compound  symmetry  case  lab value  theory  remark  highest zone-center phonon [cm⁻¹]
PdNiSn4  P4/mmm  -  -  HSEsol  without LO-TO splitting  180
8H-zinc monosulfide  -  -3.6% biaxial strain in the (10-10) plane  unstrained ZnS (F-43m): highest zone-centre phonon = 278 cm⁻¹ (at 16 K, by Raman scattering)  MACE-MPA-0 (machine-learned potential)  without LO-TO splitting  341
In3Al3P2Sb4  P3m1  at 6 GPa  -  r2SCAN meta-GGA  without LO-TO splitting  458
Ca4 O5 Zn1  I4  -  -  GGA-PBEsol  without LO-TO splitting  440
Co1 Fe3 Pd2  P4/mmm  -  -  MACE-MPA-0 (machine-learned potential)  without LO-TO splitting  227
Ga2 S2 Te1  Cc  -  -  HSE06 hybrid DFT  without LO-TO splitting  392
Au1 Cu1 Hf1 Ti1  P4mm  -  -  PET-OMat-S (machine-learned potential)  without LO-TO splitting  258
A15 Mo3Sn  -  +0.8% biaxial strain in the (110) plane  -  HSE06 hybrid DFT  without LO-TO splitting  248